Computed values

| formula | space group | system | theory | result | experiment |
|---|---|---|---|---|---|
| Sn3Sb4 | R-3m, rhombohedral | - | r2SCAN+rVV10 | volume 29.1 Å^3/atom | - |
| BN | R3m, rhombohedral | start: r²SCAN | G0W0 from r2SCAN | minimum direct gap from r²SCAN-based G₀W₀ 10.10 eV; Eg,dir − Eg (G0W0 on r2SCAN) 2.24 eV | BN (hexagonal (h-BN), P63/mmc): smallest direct gap 6.45 eV (film, doped, 300 K, photocurrent excitation spectroscopy) |
| Sc3RbO5 | Pnma, orthorhombic | - | DFT (r2SCAN) | net spin moment 0.00 μ_B/atom | - |
| BaBe2As2 | P-3m1 | (11-20) surface | r2SCAN+rVV10 | surface energy per unit area 0.49 J m⁻² | - |
| Cr4LaC4 | I4/m, tetragonal | neutral C-site vacancy, C-rich limit | DFT (r2SCAN) | energy of formation 1.54 eV | - |
| Pd16Li21H21 | I4/mmm, tetragonal | - | DFT (r2SCAN) | elongation of the Wulff shape 1; Wulff shape flatness 2.17; relative area of the most exposed facet family in the Wulff construction 53 %; weighted surface energy γ̄ (Wulff shape) 0.53 J m⁻²; 5 nm particle formation energy -0.379 eV per atom; equilibrium morphology sphericity 0.76 | - |
| W5B6 | P63/mmc, hexagonal | - | DFT (r2SCAN) | mass density 13.61 g/cm³; energy relative to competing phases 369 meV/atom; cohesive energy of the solid 7.01 eV per atom; total DOS at the Fermi energy 0.60 per eV per atom | - |
| Gd2MgZrO6 | P21/c | - | HSE06, of the electrons alone, at long wavelengths | n_max − n_min 0.055; refractive index n 2.001 | - |